DFT results

Zr3CuAl3Ge2 (space group P-62m), Si substituting for Ge, 1 in 6 by r2SCAN+D3(BJ)-ATM -> density of states within about 0.4 eV of the Fermi level 0.330 states/eV per atom
MoSi2-type Au2Al (space group I4/mmm, No. 139), (100) facet, 11.7 Å thin film by DFT-r2SCAN -> work function 4.58 eV
Na2TiF6 (space group P-31m), neutral Na interstitial, 27-atom cell, from the pure elements by DFT-r2SCAN -> defect formation energy -1.16 eV
ordered Ba0.5Sr0.5SO4 (space group P-3m1, No. 164), substitutional tellurium impurity at the sulfur site, 1 in every 6 substituted by DFT-PBEsol -> calculated widest gap near the Fermi level 3.292 eV, calculated gap between filled and empty levels 3.292 eV
Ru6Al4SiGe (space group C2/m) by DFT-HSE06 -> density of states within about 0.4 eV of the Fermi level 0.374 states/eV per atom
Y5Cu4Ga (space group P4/mmm, No. 123), (110) facet, 4.9 Å thin film by DFT (LDA) (remark: doubtful: it includes the strain energy of another functional's geometry) -> surface energy 1.27 J/m²
BaCaSb (space group P4/nmm, No. 129), (100) facet, 7.4 Å thin film by DFT-PBEsol -> surface energy 0.52 J/m²
Zn2Ge3O8 (space group C2/m, No. 12), (100) facet, 14.4 Å thin film by MACE-MPA-0 (machine-learned potential) -> surface energy 0.61 J/m²
YMnFeGe2 (space group F222) by DFT-PBEsol -> net moment 0.61 μB per atom
beta-CoSO4, neutral antisite cobalt on the sulfur sublattice, 48-atom host supercell by DFT-r2SCAN (remark: not the ground state) -> calculated widest gap near the Fermi level 0.503 eV, calculated gap between filled and empty levels 0.140 eV
TaSe2 (space group Cm) by rev-vdW-DF2 -> volume 21.7 Å³ per atom [experiment: TaSe2 (P63/mmc): volume 21.58 Å³/atom (diffraction)]
FeGa3 (space group P42/mnm, No. 136), substitutional rhenium impurity at the gallium site (3-fold site), 1 in every 24 substituted by DFT (LDA) (remark: doubtful: it includes the strain energy of another functional's geometry) -> substitution energy 2.88 eV
ordered Nb2CSi0.5Ge0.5 (space group P-6m2, No. 187), (11-20) facet, 8.0 Å thin film by DFT-PBEsol -> surface energy 2.66 J/m²
ZnAl5S8 (space group I-4m2, No. 119), neutral antisite zinc on the sulfur sublattice (next to 3 Al and 1 Zn), 28-atom cell, chemical potentials of the pure elements by DFT-PBEsol -> defect formation energy 4.27 eV
Hf4SnC2Se (space group P-6m2, No. 187), substitutional bromine impurity at the selenium site, 1 in every 4 substituted by MS0 (remark: doubtful: it includes the strain energy of another functional's geometry) -> substitution energy 1.49 eV
Pd5Au2Te (space group I4/mmm, No. 139), (100) facet, 10.2 Å thin film by DFT-PBEsol -> work function 5.01 eV
AgCuIn2S4 (space group I-42m), (100) surface, 14.1 Å film by DFT-r2SCAN -> ionization potential 6.05 eV
TiV2C2 (space group R-3m, No. 166), (11-20) facet, 5.9 Å thin film by r2SCAN+D3(BJ) -> calculated band gap 0.00 eV
Ga3PAsSb (space group P-4m2, No. 115), substitutional tin impurity at the arsenic site, 1 in every 4 substituted by DFT-r2SCAN (remark: doubtful) -> substitution energy 1.52 eV
Mg2SiO4 (space group Cmc21, No. 36), substitutional hydrogen impurity at the oxygen site (site 1 of 4), 1 in every 24 substituted by AM05 -> net spin moment of the cell 0.999 μB, largest spin moment on one atom 0.121 μB
rock-salt UAs, (001) facet, 17.1 Å thin film by MVS -> density of states within about 0.2 eV of the Fermi level 0.829 states/eV per atom, spin polarisation near the Fermi level 74.77 %, largest spin moment on one atom 2.689 μB
VOF2 (space group Cc, No. 9), substitutional chromium impurity at the vanadium site, 1 in every 8 substituted by DFT-r2SCAN -> net spin moment of the cell 9 μB, largest spin moment on one atom 2.394 μB
ZrTa2WC4 (space group R3m, No. 160), (11-20) facet, 4.7 Å thin film by DFT-PBEsol -> work function 4.11 eV
BaSrCdAs2 (space group Cmc21), (100) surface, 4.5 Å film by DFT-r2SCAN -> surface energy 0.70 J/m²